1. Nb₂AlMo (P4/mmm): r²SCAN+SOC density of electronic states g(E) within roughly 0.2 eV on either side of the Fermi level 0.688 states/eV per atom, mean Fermi speed 3.411 10⁵ m/s
2. CoCuIn2 (Imm2): DFT-PBEsol formation energy 0.12 eV atom⁻¹
3. Pd₂CuZn₅ (I4/mmm): DFT-r2SCAN electrical resistivity at 300 K 8.0 μΩ·cm
4. AgMg₃Zn₂ (Amm2): DFT-PBEsol theoretical energy band gap 0.00 eV
5. Na2TlBiI6 (R3): r²SCAN+D4 (remark: doubtful) electron effective mass 0.78 m_0
6. ZrMo2O8 (C2/m): rVV10 (remark: without LO-TO splitting) ω_max(Γ) 955 cm^-1
7. C2BrNO (P-1): r²SCAN+D3(BJ) V/N 18.9 Å3/atom
8. orthorhombic tridymite (SiO₂) (C222₁), -1% uniaxial strain along [001]: DFT-HSE06 theoretical direct band gap 7.433 eV; vs measured: unstrained SiO2 (P42/mnm): optical gap 8.75 eV (single crystal, 290 K, optical absorption threshold)
9. Rb₃Na₂I₅ (Immm): DFT-r2SCAN V/N 41.8 Å3/atom
10. Ni2Cu2Ge (P-3m1): DFT-PBEsol basal-plane resistivity scaling figure of merit (ρ0λ) 7.599 10⁻¹⁶ Ω m², (ρλ)_c 8.671 10⁻¹⁶ Ω m², Poisson's ratio from the Hill-averaged bulk and shear moduli 0.373, longitudinal sound speed in the polycrystalline material 5.066 km s⁻¹, shear sound speed (polycrystalline) 2.281 km s⁻¹, θD from the mean sound velocity 328.7 K
11. LaFeF₆ (Fm-3m), -0.8% biaxial strain in the (110) plane: PET-OMat-S (machine-learned potential) wavenumber of the lowest-lying optical phonon at the Brillouin zone centre (negative if imaginary) -33.77 cm^-1
12. Bi2O2S (P-3m1), -1% biaxial strain in the (0001) plane: PET-OMat-S (machine-learned potential) V/N 18.7 Å3/atom